{"compound": "InLiGeS4", "space_group": "I-4", "method": "GGA-PBEsol", "formation energy [eV per atom]": -0.69}
{"compound": "ZnHg4Se5", "space_group": "R-3m", "method": "r2SCAN meta-GGA", "formation energy [eV per atom]": -0.17}
{"compound": "C12H32N2O9", "space_group": "C2", "method": "SevenNet-0+D3(BJ) (machine-learned potential)", "formation energy [eV per atom]": -0.51}
{"compound": "SnThTe3", "space_group": "P2_1/m", "method": "MACE-MPA-0 (machine-learned potential)", "formation energy [eV per atom]": -0.85}
{"compound": "D022 VPt3", "space_group": "I4/mmm", "method": "OFR2", "formation energy [eV per atom]": -0.48, "measured": "formation enthalpy -110 kJ/mol (direct synthesis calorimetry at 1473 K)"}
{"compound": "bismuth selenobromide (BiSeBr)", "space_group": "P2_1/m", "method": "RPA@r2SCAN", "formation energy [eV per atom]": -0.63}
{"compound": "In3NiMn2", "space_group": "P4/mmm", "method": "GGA-PBEsol", "formation energy [eV per atom]": 0.11}
{"compound": "CAl4I6O", "space_group": "R3m", "method": "HSE06+D3(BJ)", "formation energy [eV per atom]": -0.59}
{"compound": "In7P4As3", "space_group": "R3m", "system": "ordering with R3m symmetry, 14% of pairs unlike", "method": "HSE06 hybrid DFT", "formation energy [eV per atom]": -0.34}
{"compound": "PbTh", "space_group": "P4/mmm", "method": "PET-OMat-S (machine-learned potential)", "formation energy [eV per atom]": -0.28}
{"compound": "zinc metastannate (ZnSnO3)", "space_group": "R32", "method": "SevenNet-l3i5 (machine-learned potential)", "formation energy [eV per atom]": -1.50}
{"compound": "InHf2N", "space_group": "R-3m", "method": "HSE06 hybrid DFT", "remark": "doubtful: it includes the strain energy of another functional's geometry", "formation energy [eV per atom]": -1.10}
{"compound": "NbSc2LiO6", "space_group": "R3", "method": "AM05", "remark": "doubtful: it includes the strain energy of another functional's geometry", "formation energy [eV per atom]": -3.11}
{"compound": "Sr2AlNbO6", "space_group": "P4/mmm", "method": "DFT-LDA", "remark": "doubtful: it includes the strain energy of another functional's geometry", "formation energy [eV per atom]": -3.41}
{"compound": "Zr2Nb2Se7Te", "space_group": "Pm", "method": "rev-vdW-DF2", "formation energy [eV per atom]": -1.02}
{"compound": "VNiBi", "space_group": "P63/mmc", "method": "HSE06 hybrid DFT", "remark": "not the ground state; doubtful: it includes the strain energy of another functional's geometry", "formation energy [eV per atom]": 0.00}
{"compound": "Co6Ge5Al", "space_group": "Cmmm", "method": "MACE-MPA-0 (machine-learned potential)", "formation energy [eV per atom]": -0.15}
{"compound": "zinc hexafluorotitanate (ZnTiF6)", "space_group": "Fm-3m", "method": "r2SCAN meta-GGA", "formation energy [eV per atom]": -3.25}
{"compound": "AlPd3Mn2", "space_group": "P4mm", "system": "FM ordering", "method": "MS-PBEl", "remark": "doubtful: it includes the strain energy of another functional's geometry", "formation energy [eV per atom]": -0.48}
{"compound": "Pb2AuPt", "space_group": "P-3m1", "method": "MS2", "remark": "doubtful: it includes the strain energy of another functional's geometry", "formation energy [eV per atom]": -0.14}
{"compound": "C4H6O2S2", "space_group": "P-1", "method": "rVV10", "formation energy [eV per atom]": -0.42}
{"compound": "ZnCu2PdY4", "space_group": "R-3m", "method": "HSE06 hybrid DFT", "formation energy [eV per atom]": -0.49}
{"compound": "calcium disulfide (CaS2)", "space_group": "Pna2_1", "method": "GGA-PBEsol", "formation energy [eV per atom]": -1.39}
{"compound": "Al2GaCo3", "space_group": "I4/mmm", "system": "ordering with I4/mmm symmetry, 56% of pairs unlike", "method": "GGA-PBEsol", "formation energy [eV per atom]": -0.54}